{"formula": "barium tungsten oxide (BaW2O6)", "sg": "C2/m", "xc": "PET-MAD-S 1.6 (machine-learned potential)", "Voigt–Reuss–Hill shear modulus [GPa]": 41.87, "VRH Young's modulus [GPa]": 110.8, "isotropic Poisson ratio (VRH)": 0.323, "longitudinal wave velocity of the polycrystalline aggregate [km s⁻¹]": 4.682, "polycrystalline shear wave velocity [km s⁻¹]": 2.392, "Debye temperature derived from elastic moduli [K]": 322.4}
{"formula": "Pd2PtSn intermetallic", "sg": "P4/mmm", "xc": "MACE-MPA-0 (machine-learned potential)", "Voigt–Reuss–Hill shear modulus [GPa]": 55.81, "VRH Young's modulus [GPa]": 150.3, "elastic stiffness constant C11 [GPa]": 222.1, "elastic stiffness constant C12 [GPa]": 138.2, "elastic stiffness constant C13 [GPa]": 133.9, "elastic stiffness constant C33 [GPa]": 216.0}
{"formula": "Hf2V2C3", "sg": "I4/mmm", "xc": "PBEsol", "mean density of states in a window of roughly ±0.2 eV centred on E_F [states/eV per atom]": 0.800, "Voigt–Reuss–Hill shear modulus [GPa]": 135.5, "VRH Young's modulus [GPa]": 338.0, "elastic stiffness constant C11 [GPa]": 457.8, "elastic stiffness constant C12 [GPa]": 99.35, "elastic stiffness constant C13 [GPa]": 127.6}
{"formula": "NiIr7 intermetallic", "sg": "Fm-3m", "xc": "r2SCAN", "magnetic moment [μB per atom]": 0.4}
{"formula": "ordered VGe0.5Sn0.5", "sg": "Pmm2", "xc": "r2SCAN", "volumetric mass density [g cm⁻³]": 6.302, "mean distance to the closest neighbouring atom [Å]": 2.603, "length of lattice vector a [Å]": 2.985, "b-axis length [Å]": 4.249, "c-axis lattice parameter [Å]": 12.18, "mean V-site bond distance (CN = 4) [Å]": 2.529}
{"formula": "BeCN2", "sg": "I-4m2", "xc": "HSE06", "calculated E_g (direct) [eV]": 5.512}
{"formula": "InAlPSb", "sg": "P2221", "xc": "PBEsol", "calculated band gap E_g [eV]": 0.3}
{"formula": "chalcopyrite MgSiAs2", "sg": "I-42d", "xc": "PET-OMAD-S (machine-learned potential)", "mean phonon thermal conductivity κ_ph at a temperature of 300 K [W/(m·K)]": 8.355, "κ_L perpendicular to c at 300 K [W/(m·K)]": 8.561, "lattice thermal conductivity parallel to c (300 K) [W/(m·K)]": 7.944, "orientation-averaged phonon thermal conductivity at 300 K for isotopically pure material [W/(m·K)]": 8.437}
{"formula": "yttrium copper tin sulfide (Y3CuSnS7)", "sg": "P6_3", "case": "+3% biaxial strain parallel to (0001), zero out-of-plane strain", "xc": "r²SCAN+D3(BJ)-ATM", "mean high-frequency relative permittivity": 6.816, "orientationally averaged refractive index in the long-wavelength limit": 2.611}
{"formula": "LiNaTeO4", "sg": "I-4", "xc": "MACE-MPA-0 (machine-learned potential)", "remark": "doubtful: it relaxed to a cell whose proportions differ from the given one's by over 8%", "formation energy from the elements [eV/atom]": -1.5}
{"formula": "Lu2GaAl2N5", "sg": "I-4m2", "xc": "PET-OMAD-S+D3(BJ) (machine-learned potential)", "Voigt–Reuss–Hill shear modulus [GPa]": 53.76, "VRH Young's modulus [GPa]": 145.4, "elastic stiffness constant C11 [GPa]": 282.9, "elastic stiffness constant C12 [GPa]": 77.23, "elastic stiffness constant C13 [GPa]": 140.6, "elastic stiffness constant C33 [GPa]": 199.3}
{"formula": "pyrite-type SiAs2", "xc": "PET-OMAD-S (machine-learned potential)", "V/N [Å³/atom]": 18, "lab value": "volume = 18.21 Å³/atom (diffraction)"}
{"formula": "vanadium copper arsenide (VCuAs)", "sg": "P4/nmm", "xc": "N12", "V/N [Å³/atom]": 14}
{"formula": "Hg3MgSe3Te", "sg": "P3m1", "xc": "AM05", "lowest q = 0 optical phonon frequency ν_opt (minus sign if imaginary) [cm-1]": 20.99}
{"formula": "In3NAsSb", "sg": "P3m1", "case": "ε_[1-100] = -1%, uniaxial", "xc": "r2SCAN", "length of lattice vector a [Å]": 4.104, "c-axis lattice parameter [Å]": 10.51, "volumetric mass density [g cm⁻³]": 5.970, "mean distance to the closest neighbouring atom [Å]": 2.441, "minimum first-shell distance around In [Å]": 2.162, "longest In–X distance (X = first-shell neighbor) [Å]": 2.744}
{"formula": "Sn2STeSe2", "sg": "Cm", "xc": "HSE06+D3(BJ)", "remark": "without LO-TO splitting", "top zone-centre optical mode [cm-1]": 360}
{"formula": "titanium aluminum nitride (TiAlN2)", "sg": "P4/mmm", "xc": "r2SCAN", "volumetric mass density [g cm⁻³]": 4.735, "mean distance to the closest neighbouring atom [Å]": 2.070, "average nearest-neighbor distance around Al (CN = 6) [Å]": 2.082, "average nearest-neighbor distance around Ti (CN = 6) [Å]": 2.082}
{"formula": "ZrRuNiIn", "sg": "F-43m", "xc": "MACE-MPA-0 (machine-learned potential)", "V/N [Å³/atom]": 17}
{"formula": "Cd2Mg2S3Se", "sg": "Pmm2", "xc": "PET-OMat-S (machine-learned potential)", "lowest q = 0 optical phonon frequency ν_opt (minus sign if imaginary) [cm-1]": 44.97}
{"formula": "tin platinum selenide (SnPtSe4)", "sg": "P2/m", "xc": "LDA", "V/N [Å³/atom]": 23}
{"formula": "rubidium osmium fluoride (RbOsF6)", "sg": "R-3m", "xc": "r²SCAN+D3(BJ)", "formation energy from the elements [eV/atom]": -2.4}
{"formula": "Ti6RuAlC4", "sg": "P-6m2", "xc": "PBEsol", "lowest q = 0 optical phonon frequency ν_opt (minus sign if imaginary) [cm-1]": 61.28, "basal-plane resistivity due to electron-phonon scattering at 300 K [micro-ohm cm]": 24.94, "e-ph resistivity at 300 K (I ∥ c) [micro-ohm cm]": 72.65, "total EPC strength λ": 0.364, "electron mean free path at 300 K [nm]": 7.212}
{"formula": "Xe", "sg": "P6_3/mmc", "case": "P = 3 GPa", "xc": "HSE06+D3", "remark": "without LO-TO splitting", "top zone-centre optical mode [cm-1]": 80}
{"formula": "Ti2CrMn2Fe intermetallic", "sg": "C2/m", "xc": "vdW-DF-cx", "remark": "doubtful: it includes the strain energy of another functional's geometry", "formation energy from the elements [eV/atom]": -0.2}
{"formula": "ScSO", "sg": "Cmce", "xc": "PET-MAD-S 1.6+D3(BJ) (machine-learned potential)", "Voigt–Reuss–Hill shear modulus [GPa]": 50.11, "VRH Young's modulus [GPa]": 132.2, "isotropic Poisson ratio (VRH)": 0.319, "longitudinal wave velocity of the polycrystalline aggregate [km s⁻¹]": 7.109, "polycrystalline shear wave velocity [km s⁻¹]": 3.666, "Debye temperature derived from elastic moduli [K]": 509.4}
{"formula": "Zn2SnTe4", "sg": "P-42m", "xc": "r2SCAN", "maximum zone-centre vibrational frequency of the computational cell [cm-1]": 194.9}
{"formula": "YPt2Ga3 intermetallic", "sg": "P6/mmm", "xc": "PET-MAD-S 1.6 (machine-learned potential)", "elastic stiffness constant C44 [GPa]": 44.43, "isotropic Poisson ratio (VRH)": 0.308, "longitudinal wave velocity of the polycrystalline aggregate [km s⁻¹]": 4.178, "polycrystalline shear wave velocity [km s⁻¹]": 2.201, "Debye temperature derived from elastic moduli [K]": 282.3}
{"formula": "BN", "sg": "P-6m2", "case": "ε_[1-100] = -1.5%, uniaxial", "xc": "r²SCAN+rVV10", "E(ε) − E(0) [meV per atom]": 5.574, "applied uniaxial stress (σ > 0 for tension) [GPa]": -13.59}
{"formula": "MgS", "sg": "C2/m", "xc": "AFQMC", "atomization energy per atom [eV/atom]": 3.849, "lab value": "MgS (Fm-3m): cohesive energy = 4 eV per atom (from formation heats)"}
{"formula": "calcite-type GaBO3", "sg": "R-3c", "case": "+1.6% uniaxial strain along [0001], other dimensions held", "xc": "HSE06@PBE", "calculated band gap E_g [eV]": 5.8}
{"formula": "Ga7NSb6", "sg": "I-4m2", "case": "on the lattice of Ga7NAs6", "xc": "TM", "mean density of states in a window of roughly ±0.4 eV centred on E_F [states/eV per atom]": 0.107}
{"formula": "ZnSnP2", "sg": "P-4m2", "xc": "PBEsol", "V/N [Å³/atom]": 22}